Computed values

Compound & Space group & Case & Method & Remark & Result & lab value \\
\hline
tetragonal MoSi$_{2}$ & - & - & DFT-r2SCAN & - & density 6.30 g/cm³; energy above competing phases -147 meV/atom; cohesive energy 5.45 eV/atom; states at Fermi level 0.07 per eV per atom & density = 6.2 g/cm³ (pore-free) \\
LaO$_{12}$W$_{4}$ & Im$\bar{3}$m & - & r²SCAN+U & - & volume 13.5 Å³ per atom & - \\
Al$_{8}$Ge & I4/mmm & interstitial oxygen atom (O$_{i}$) & DFT-r2SCAN & sensitive to the k-mesh & binding energy of one added O atom 3.69 eV & - \\
NaNdS$_{2}$ & R$\bar{3}$m & neutral sulfur vacancy (V$_{S}$) & r²SCAN+rVV10 & 4f moments left out & change of the net moment by a vacancy 0.00 μB & - \\
CaNi$_{24}$O$_{72}$Sr$_{23}$ & Cm & - & r²SCAN+U & - & volume 12.0 Å³ per atom & - \\
GeO$_{8}$Ti$_{3}$ & P2/m & - & r²SCAN, of the electrons alone, at long wavelengths & - & birefringence 0.285; refractive index 2.478 & - \\
Ag2HgSnSe3S & Cm & - & HSE06+D3 & - & energy of formation -0.28 eV per atom & - \\
Pb2TiO4 & Pnma & - & DFT-HSE06 & - & calculated band gap 3.50 eV & - \\
BiScSe$_{3}$ & P2$_{1}$/m & - & r²SCAN+rVV10 & - & net moment 0.00 μB per atom & - \\
marcasite FeTe$_{2}$ & Pnnm & substitutional palladium impurity at the iron site (Pd$_{Fe}$) & r²SCAN, against HSE06's band edges & - & peak of the defect's emission 0.76 eV; defect's classical barrier to capture 3.71 eV & - \\
N$_{2}$SnTh$_{2}$ & I4/mmm & (1 0 3) face & DFT-r2SCAN & - & work function 3.33 eV & - \\
La5Ru3Ga2 & I213 & (110) surface & DFT-r2SCAN & - & surface energy 1.05 J/m² & - \\
Ba$_{2}$O$_{8}$P$_{2}$Zn & C2/m & - & an optimally tuned hybrid with spin-orbit coupling & - & calculated band gap 7.31 eV & - \\
Ti3Mn2Rh & P4/mmm & (102) surface & DFT-r2SCAN & - & surface energy 2.19 J/m² & - \\
PdPt$_{2}$Te$_{6}$ & P$\bar{3}$1m & - & r²SCAN+rVV10 & - & volume 24.8 Å³ per atom & - \\
rock-salt SnTe & Fm-3m & - & DFT-r2SCAN & - & energy of the cheapest swap of two unlike atoms 1.56 eV & - \\
orthorhombic GaO$_{5}$ScSr$_{2}$ & - & (0 1 0) face & DFT-r2SCAN & may be polar & surface energy 2.16 J/m² & - \\
N$_{32}$Si$_{15}$V & R$\bar{3}$ & (3$\bar{2}$$\bar{1}$2) face & DFT-r2SCAN & - & surface energy 2.88 J/m² & - \\
LiSe$_{4}$Sn$_{3}$ & I4/mmm & - & r²SCAN+rVV10 & - & bulk modulus 56 GPa & - \\
Mg$_{4}$O$_{5}$Zn & I4/m & - & DFT-r2SCAN & - & volume 9.3 Å³ per atom & - \\
Mn3Pd7 & Cmmm & - & DFT-r2SCAN & - & mean surface energy of the equilibrium shape 1.60 J/m²; flatness of the equilibrium shape 1.01; elongation of the equilibrium shape 1.011; sphericity of the equilibrium shape 0.93; formation energy of a 5 nm particle -0.216 eV per atom & - \\
Al$_{3}$Pt$_{5}$ & Pbam & - & DFT-r2SCAN & - & shear modulus 71 GPa; Young's modulus 193 GPa & - \\
weberite-type La$_{3}$O$_{7}$Ta & - & (1 0 1) face & DFT-r2SCAN & - & semilocal electron affinity 2.05 eV; semilocal ionisation energy 6.04 eV & - \\
InMo$_{6}$S$_{4}$Se$_{4}$ & P1 & (0 1 0) face & DFT-r2SCAN & - & surface energy 0.39 J/m² & - \\
Be15Sn16CP32 & P-4 & - & DFT-r2SCAN & - & energy of formation -0.21 eV per atom & - \\
CuBe2GaTe4 & I-4 & - & DFT-r2SCAN & - & energy of formation -0.39 eV per atom & - \\
BiIn2GaS6 & P21/m & interstitial Ca & the study of a defect in DD-RSH-CAM (with r²SCAN+rVV10's lattice and size correction) & - & defect's donor level by DD-RSH-CAM, below the conduction-band bottom 0.56 eV; defect's deepest level by DD-RSH-CAM, from the nearer band edge 0.56 eV & - \\
NiO$_{6}$Pt$_{3}$ & Cmmm & (0 0 1) face & r²SCAN+U+rVV10 & - & surface energy 1.90 J/m² & - \\
orthorhombic CaHfO$_{3}$ & Pnma & - & a hybrid's calculation of manganese's light (HSE06 ΔSCF on r²SCAN+U's structure, scaled to measurement) & - & energy of Mn²⁺'s emission 1.984 eV & - \\
La$_{9}$Ni$_{5}$O$_{19}$ & Fmm2 & - & DFT-r2SCAN & - & energy of formation -2.84 eV per atom & - \\
CuMg$_{2}$ & Fddd & (1 3 1) face & DFT-r2SCAN & - & surface energy 1.09 J/m² & - \\
Al$_{4}$GeSb$_{2}$Se & I$\bar{4}$2m & (1 1 0) face & r²SCAN+rVV10 & - & surface energy 0.77 J/m² & - \\